r2SCAN gives Ni₄Si (space group No. 87) a nearest neighbours (Ni–Si) of 2.41 Å. r²SCAN shifted to the HSE06 gap gives NaBiC₂O₆ (space group No. 26) a refractive index at 589 nm (along a) of 1.96, a refractive index at 589 nm (along b) of 1.91 and a refractive index at 589 nm (along c) of 1.77. r2SCAN gives SnCaS₂ (space group No. 14) a volume of 24 Å³/atom. r²SCAN+U gives GaMoO4 (space group I41md) a mean Bader basin volume (Ga) of 6.9 Å³, a mean Bader basin volume (Mo) of 9.6 Å³ and a mean Bader basin volume (O) of 11.8 Å³. r2SCAN predicts that AlB2-type magnesium diboride (space group No. 191) has a field gradient Vzz (Mg) of -0.31 ×10²¹ V/m², a field gradient's asymmetry (Mg) of 0.00, a quadrupole coupling size (Mg) of 1.50 MHz, a highest NQR line (Mg) of 0.449 MHz, a field gradient Vzz (B) of 1.68 ×10²¹ V/m² and a field gradient's asymmetry (B) of 0.00. Experiment gives it a quadrupole coupling of 1.49 MHz (for Mg, for ²⁵Mg, at room temperature, by nuclear magnetic resonance, on a powder). r²SCAN+rVV10 predicts that arsenic oxide trifluoride (space group No. 1) has a shear modulus of 11.5 GPa, a Young's modulus of 29.1 GPa, a Poisson ratio of 0.27, a density of 3.87 g/cm³, a hydrostatic bulk modulus of 15.4 GPa and a universal anisotropy index of 4.7. r2SCAN gives LaCu2Sn2 (space group P4/nmm) a states at the Fermi level of 0.36 per eV per atom. HSE06 predicts that PuBi₂Rb₃Te₆ (space group No. 12) has a theoretical band gap of 2.3 eV. r2SCAN predicts that SnScSr (space group No. 62) has a net moment of 0.3 μB/atom. r2SCAN gives Rh₉Y₂B₆ (space group No. 191) a plasma frequency of 3.63 eV, a rms Fermi velocity of 6.24 ×10⁵ m/s, a resistivity times mean free path of 24.5 ×10⁻¹⁶ Ω m², a lowest plasma frequency of 3.43 eV, a highest plasma frequency of 4.00 eV and a resistivity times mean free path along best axis of 22.1 ×10⁻¹⁶ Ω m². r2SCAN gives In₈CuCa₂ (space group No. 123) a mean Bader basin volume (Ca) of 14.3 Å³, a mean Bader basin volume (Cu) of 16.9 Å³ and a mean Bader basin volume (In) of 27.7 Å³. r²SCAN + SOC gives Ca₂I₃Cl (space group No. 12) a r2SCAN gap with the coupling of 3.83 eV. r²SCAN+rVV10 gives Pd₂Ba₈As (space group No. 2) a nearest neighbours (Ba–Pd) of 3.26 Å and a nearest neighbours (Ba–As) of 3.34 Å. r2SCAN gives RbC3O3 (space group C2/m) an energy of formation of -1.0 eV/atom. r2SCAN gives MnNi₂S₄ (space group No. 74) a mean Bader charge (Ni) of 0.71 e, a mean Bader charge (Mn) of 1.32 e and a mean Bader charge (S) of -0.68 e. r²SCAN+rVV10 predicts that Tl5Cd3Cl12 (space group P-62m) has a states at Fermi level with spin-orbit coupling of 0.25 per eV per atom.